Simulation summary

r²SCAN+rVV10 run on cubic calcium difluoride, (001) plane strained biaxially by -3% finished: calculated direct band gap = 8.219 eV [observed: unstrained CaF2 (Fm-3m): smallest direct gap 12.1 eV (far-UV reflectance)]
GW (G₀W₀@PBE) run on wurtzite zinc monoxide [P63mc], +2% strain along [0001], no Poisson relaxation finished: calculated direct band gap = 1.735 eV [observed: unstrained ZnO (P63mc): band gap 3.2 eV (300 K)]
hybrid DFT (HSE06) run on 3C-SiC [F-43m] finished: calculated direct band gap = 5.747 eV [observed: smallest direct gap 6.0 eV (cubic, 300 K)]
GLLB-SC run on antifluorite dipotassium selenide [Fm-3m], in the unit cell of K2S finished: calculated direct band gap = 5.924 eV
GW (G₀W₀@PBE) run on ordered Mg0.5Cd0.5S [P3m1], uniaxially strained by +3% along [0001] finished: calculated direct band gap = 3.054 eV
DFT-LDA run on zinc blende gallium monophosphide finished: calculated direct band gap = 1.605 eV [observed: smallest direct gap 2.9 eV (0 K)]
PBE0@PBE run on hafnon (hafnium(IV) silicate) finished: calculated direct band gap = 8.617 eV
optB88-vdW run on beta-cristobalite silicon(IV) oxide [I-42d] finished: calculated direct band gap = 6.558 eV [observed: SiO2 (P42/mnm): optical gap 8.75 eV (single crystal, 290 K, optical absorption threshold)]